DFT results

| Crystal | Space group | Case | Theory | Remark | Theoretical band gap [eV] | experimental value |
|---|---|---|---|---|---|---|
| CdZnS<sub>2</sub> | No. 156 | uniaxially strained by -1.2% along [1-100] | HSE06@PBE | - | 2.42 | - |
| cobalt(II) iodide | No. 166 | - | rev-vdW-DF2 | - | 0.00 | - |
| InGa3As4 | Pm | - | MS2 | doubtful: so small a gap may close between the k-points | 0.08 | In0.25Ga0.75As (alloy, F-43m): band gap 1.18 eV (film, strained on GaAs, optical measurement) |
| CdZn<sub>5</sub>Se<sub>6</sub> | No. 156 | - | GGA-PBEsol | - | 0.85 | CdZn5Se6 (alloy, F-43m): band gap 2.43 eV (295 K, free-exciton photoluminescence) |